BiLi2RbBr3Cl3 (space group P1) (+1% biaxial (100) strain at constant perpendicular cell length) was studied in evGW0@r²SCAN, where its calculated lowest direct band-gap energy E$_{dir}$ equals 6.069 eV.

Experiment gives Ga2Al3N5 (alloy, P63mc) a band gap of 5.0 eV (film, 10 K, band-edge photoluminescence peak). Ga2Al3N5 (space group R3m) was studied in evGW0@r²SCAN, where its calculated lowest direct band-gap energy E$_{dir}$ equals 4.626 eV.

Within HSE06, BeZnS$_{2}$ (space group P3m1) (under uniaxial strain of -2% in the [1-100] direction) is found to have a calculated lowest direct band-gap energy E$_{dir}$ of 4.263 eV.

Experimentally, unstrained HfO2 (monoclinic, P21/c) has a smallest direct gap of 5.61 eV (powder, 300 K, diffuse reflectance). cotunnite hafnium dioxide (space group Pnma) (+2.4% (001) biaxial strain) was studied in r²SCAN+SOC, where its calculated lowest direct band-gap energy E$_{dir}$ equals 3.987 eV.